First-principles data

According to r2SCAN, a (110) slab of tetragonal ZnCu₄Ni₄ (I4/mmm) has a surface energy γ of 1.90 J m-2.
According to r2SCAN+rVV10, a (010) slab of orthorhombic sodium orthovanadate (Pmn2₁) (atoms: as cut) has a semilocal ionization energy of 5.26 eV and an electron affinity at the semilocal level of 0.79 eV.
According to r2SCAN, monoclinic InPt₁₁Ge₂₄ (P2/m) has a calculated energy band gap of 0.00 eV.
According to RPBE, a (010) slab of orthorhombic Al₃La₂Si (Pmm2) (remark: on the La side of (010), C next to Al and La, O to La) has a RPBE energy barrier for CO dissociation from the molecularly adsorbed state of 0.96 eV, a transition-state energy ETS for dissociative adsorption of CO with the RPBE functional of -1.22 eV and a RPBE energy of CO fragments coadsorbed on neighboring sites of -3.81 eV.
At the r2SCAN level, a (101̄) slab of orthorhombic TeSeO₄ (Ima2) shows a surface energy γ of 0.40 J m-2.
According to r2SCAN, the (301) surface of Sc2MgGe2 (P4/mbm) has a surface energy γ of 1.37 J m-2.
At the r2SCAN level, Zr5Fe4As4 (R3m) shows a calculated energy band gap of 0.00 eV.
According to r2SCAN, cubic PaBaO₃ (Pm3̄m) has a formation enthalpy of -3.45 eV/atom.
According to an estimate of Ce³⁺'s light (PBEsol ΔSCF and a learned potential's force constants), orthorhombic barium metasilicate has a Ce(III) luminescence Stokes shift (est.) of 0.32 eV and a predicted full width at half maximum of each of the two Ce³⁺ emission sub-bands at room temperature of 227 meV.
At the r2SCAN+rVV10 level, tetragonal cadmium silicon phosphide (P4̄m2) shows a ρ of 3.99 g/cc, a ΔE vs. competing phases of 103 meV/atom and a cohesive energy Ec of 3.49 eV/atom. Experimentally, CdSiP2 (chalcopyrite, I-42d) has a density of 4 g/cm³.
According to an optimally tuned hybrid (PBE-based, with a spin-orbit correction), rhombohedral ordered MgSe₀.₅S₀.₅ (R3̄m) has a calculated Eg,dir − Eg,fund (OT hybrid functional) of 0.91 eV.
According to G₀W₀@r2SCAN, before the exciton, PdSe2 (C2/c) has a calculated fundamental gap from G0W0 without electron–hole interaction of 0.34 eV.
At the r2SCAN level, Pd15InB8 (Cm) shows a formation enthalpy of -0.22 eV/atom.
At the the study of a defect (r2SCAN+rVV10, against HSE06's band edges, with one trapped carrier's self-interaction removed) level, an Ag-for-Cd substitution (Ag_{Cd}) in trigonal ordered Mg₀.₈Cd₀.₂Se (P3m1) shows a defect formation energy E_f (EF at midgap, most favorable chemical potentials) of 0.37 eV.
At the derived from a search for surface states (r2SCAN) level, Hg2BeTe3 (Cmc21) shows a surface-to-bulk band gap ratio (semilocal DFT) of 100 %.
According to HSE06, trigonal ScNi₈Tl₇Na₈F₄₈ (P312) has a formation enthalpy of -2.42 eV/atom.
According to r2SCAN, tetragonal ZrHf₂N₄ (I4̄2d) has a bulk modulus B of 209 GPa.
At the PBEsol level, a (111) slab of monoclinic Ni₃CoSi₄ (Pm) (ISPIN = 1) shows a surface energy γ of 2.11 J m-2.
According to r2SCAN, the (01-18) surface of ThSc2Fe9 (R-3m) has a surface energy γ of 1.99 J m-2.
At the r2SCAN level, triclinic Na₄TeO₅ (P1̄) shows a ρ of 4.10 g/cc, a ΔE vs. competing phases of -80 meV/atom and a cohesive energy Ec of 3.78 eV/atom.
According to PBE0, Ba15SnO4F24 (Cm) has a ρ of 4.72 g/cc and a ΔE vs. competing phases of 80 meV/atom.
At the r2SCAN level, L11 AgPt shows a volume of 16.0 Å³ per atom.
According to r2SCAN, SmCoGe (Pnma) has a bulk modulus B of 67 GPa.
At the r2SCAN+rVV10 level, monoclinic WNb₃Se₈ (Cm) shows a formation enthalpy of -0.90 eV/atom.
At the r2SCAN level, CuPt-ordered In₀.₅Ga₀.₅P shows a volume of 23.0 Å³ per atom.
At the r2SCAN+rVV10 level, monoclinic TaSn₈Hg₇Ag₁₆Se₃₂ (Cm) shows a volume of 27.5 Å³ per atom.
According to r2SCAN+rVV10, a (001) slab of tetragonal MgAg₂SiTe₄ (I4̄2m) has a surface energy γ of 0.34 J m-2.
At the LDA level, a (110) slab of tetragonal Ga₂ZnSc (P4/mmm) shows a surface energy γ of 1.67 J m-2.
At the r2SCAN level, orthorhombic AlFe₁₄Ge (Cmmm) shows a formation enthalpy of -0.05 eV/atom.
At the r2SCAN level, monoclinic Ti₃AlKO₈ (Cm) shows a magnetization M of 0.00 Bohr magnetons per atom.
According to r2SCAN, Nb3AlC (Cmcm) has a γ (most stable face and termination, C-rich limit) of 2.27 J m-2 and an electron work function for the energetically most favorable surface orientation and termination in the carbon-rich limit of 4.41 eV.
According to HSE06+D3, orthorhombic Ga₂ZnGeN₄ (Pmn2₁) has a magnetization M of 0.00 Bohr magnetons per atom.